DFT results

| formula | space group | system | method | remark | result | expt. |
|---|---|---|---|---|---|---|
| FeCo₂Pt | P4/mmm | - | DFT-PBEsol | - | frequency of the lowest Γ-point optical mode (negative values denote imaginary frequencies) 133.3 cm⁻¹ | - |
| C₁₀H₁₀Cl₂HgN₆O₂ | P-1 | - | HSE06+D3(BJ) | - | volume 11 Å³ per atom | volume 11.54 Å³/atom (298 K, diffraction) |
| Sc₃GeN₂ | P6₃/mmc | at a pressure of 1.5 GPa | DFT-r2SCAN | - | ΔV/V -0.997 % | - |
| NiAs-type BaO | P6₃/mmc | -2.4% (11-20) biaxial strain, out-of-plane dimension fixed | G0W0+BSE | - | median of the optical transition energies 7.346 eV | - |
| CoGe₂ | P4₂/mnm | (001) biaxial strain, ε = +3% | DFT-HSE06 | - | density of states within about 0.2 eV of the Fermi energy 0.345 states/eV per atom; total energy per atom referenced to zero strain 16.85 meV/atom; mean in-plane normal stress in the tension-positive convention 5.399 GPa | - |
| Au₄Ga₃Sb₃ | P3m1 | - | AM05 | - | enthalpy of formation -0.1 eV per atom | - |
| MgCdSSe | R3m | at the lattice parameters of MgZnSSe | r2SCAN+SOC | - | CBM effective mass 0.20 m₀ | - |
| NiAs-type PdTe | - | applied [1-100]–[0001] shear of +2.25% | DFT-HSE06 | - | frequency of the lowest Γ-point optical mode (negative values denote imaginary frequencies) 76.13 cm⁻¹ | - |
| CrNi₁₂Sn₃ | P4/mmm | - | DFT-r2SCAN | - | density of states within about 0.4 eV of the Fermi energy 0.826 states/eV per atom; spin polarization near the Fermi level 29.47 %; maximum local spin moment 2.412 Bohr magnetons | - |
| Ga₃B₅N₆Sb₂ | Pm | at a pressure of 2.5 GPa | DFT-PBEsol | - | cell length a 4.990 Å; unit-cell edge length b 5.500 Å; c 7.017 Å; D_calc 5.093 g/cm^3; mean nearest-neighbour distance 1.618 Å; shortest center-to-vertex distance in the B coordination polyhedron 1.384 Å | - |
| Sc₃HfCo₄ | Pmmm | - | DFT-PBEsol | - | d_max from Hf to its first coordination shell 2.673 Å | - |
| K3AsS4 | I-43m | - | MN12-SX | doubtful | CBM effective mass 0.72 m₀ | - |